DFT results

At the r2SCAN meta-GGA level, B2AsSb (R3m) (-3% uniaxial strain along [0001]) shows a directional harmonic mean hole mass ⟨1/mh*⟩⁻¹ of 0.223 m0, a total energy per atom referenced to zero strain of 13.48 meV/atom and a longitudinal stress in uniaxial tension (+) or compression (−) of -9.098 GPa. At the DFT (PBE) level, AlBNP (P3m1, no. 156) (-1% uniaxial strain parallel to [11-20]) shows a directional harmonic mean hole mass ⟨1/mh*⟩⁻¹ of 0.396 m0, a total energy per atom referenced to zero strain of 1.284 meV/atom and a longitudinal stress in uniaxial tension (+) or compression (−) of -3.460 GPa. At the DFT (PBEsol) level, defect chalcopyrite HgIn2Te4 shows an average volume per atom of 34.5 Å³/atom. As measured, it has a volume of 33.81 Å³/atom (diffraction). According to PBE+D3(BJ), MgZn3Se4 (I-42m, no. 121) has a theoretical electronic band gap of 1.65 eV. According to DFT (PBE), RuCu2 (I4/mmm, no. 139) has a mean density of states in a window of roughly ±0.2 eV centred on EF of 0.808 states/eV per atom and a mean magnitude of the group velocity on the Fermi surface of 4.193 10⁵ m/s. According to PET-OMAD-S (machine-learned potential), Ga2AlP2Sb (I-4m2, no. 119) has an average volume per atom of 22.8 Å³/atom. At the LDA+SOC level, antifluorite Li2S (Fm-3m) shows a directional harmonic mean hole mass ⟨1/mh*⟩⁻¹ of 0.679 m0. According to DFT (PBEsol), delafossite copper aluminum oxide (R-3m, no. 166) (16 GPa) (remark: without LO-TO splitting) has a top zone-centre optical mode of 822 cm^-1. When CuAlO2 (rhombohedral delafossite, R-3m) at ambient pressure is measured, the highest zone-centre phonon is 767.2 cm⁻¹ (Raman spectroscopy). At the AM05 level, HfSnC2 (P-4m2, no. 115) shows a lowest zone-center optical phonon frequency (negative if imaginary) of 119.5 cm^-1. According to DFT (PBE), Ru2Pt (P-3m1, no. 164) has an average volume per atom of 14.4 Å³/atom. According to r2SCAN meta-GGA, δ-Al3Ni2 (2 GPa) has a ρ0 × λ (∥ c) of 21.01 10⁻¹⁶ Ω m². According to r2SCAN meta-GGA, hcp lutetium has a phonon resistivity ρph perpendicular to c at T = 300 K of 73.48 μΩ·cm, a phonon-limited resistivity along the c axis at 300 K of 32.26 μΩ·cm, an EPC constant λ of 0.659 and an electron MFP at 300 K of 2.266 nm. Measurements on it find a resistivity of 76.6 μΩ cm (in the basal plane, 295 K, handbook value), a resistivity of 34 μΩ cm (single crystal, along c, 298 K) and an electron–phonon coupling constant of 0.31. According to DFT (PBEsol), InGaN2 (R-3m, no. 166) ((0001) in-plane biaxial strain of -3%) has a compression modulus of 246 GPa. At the DFT (PBEsol) level, InAlP2 (P-4m2, no. 115) (-1.2% uniaxial strain parallel to [100]) (remark: without LO-TO splitting) shows a top zone-centre optical mode of 418 cm^-1. According to HSE06 hybrid DFT, OsSi (P213) (on the lattice of CoSi) (remark: doubtful: the step to a band edge, which was taken from another method's bands, may not hold here) has a theoretical minimum direct band gap of 0.634 eV. When unstrained OsSi (cubic, P213) is measured, the band gap is 0.34 eV. According to PBE+D3, rock-salt calcium oxide has a theoretical electronic band gap of 3.69 eV. When CaO (Fm-3m) is measured, the band gap is 6.9 eV (direct, optical). At the DFT (PBEsol) level, SrCd2Sb2 (P-3m1, no. 164) shows an average volume per atom of 29.7 Å³/atom. Experimentally, it has a volume of 30.04 Å³/atom (diffraction). According to DFT (PBE), NbRh3 (Pm-3m, no. 221) has a theoretical electronic band gap of 0.00 eV. At the DFT-LDA level, rock-salt strontium sulfide shows an electron band mass of 0.38 m0. At the PET-OMAD-S (machine-learned potential) level, B2 ruthenium aluminide (Pm-3m, no. 221) (6 GPa) shows a polycrystalline longitudinal elastic wave velocity vl of 6.719 km s⁻¹, a transverse elastic wave velocity in the polycrystal of 3.607 km s⁻¹ and a Debye temperature from elastic constants of 512.6 K. At the r2SCAN meta-GGA level, rock-salt titanium carbide shows an EPC constant λ of 0.204 and an electron MFP at 300 K of 23.26 nm. At the DFT (PBEsol) level, face-centered cubic silver (3 GPa) shows a unit-cell parameter a of 4.021 angstrom, a ρ of 11.02 g cm⁻³, an average nearest-neighbour interatomic distance of 2.843 angstrom, a shortest Ag nearest-neighbour distance of 2.843 angstrom, a d_max from Ag to its first coordination shell of 2.843 angstrom and a relative change in volume ΔV/V0 of -2.331 %. In the lab, Ag (Fm-3m) at ambient pressure shows a = 4.07 Å. In the lab, Ag (cubic close-packed, Fm-3m) at ambient pressure shows a density of 10.5 g/cm³. According to PET-MAD-S 1.6 (machine-learned potential), TiSiC2 (P3m1, no. 156) (+2.25% uniaxial strain parallel to [11-20]) has an average volume per atom of 11.8 Å³/atom. At the DFT (PBEsol) level, cubic strontium fluoride (Fm-3m, no. 225) ((001) in-plane biaxial strain of -0.8%) shows a total energy per atom referenced to zero strain of 1.149 meV/atom and a direction-averaged in-plane stress σip (positive for tension) of -1.119 GPa.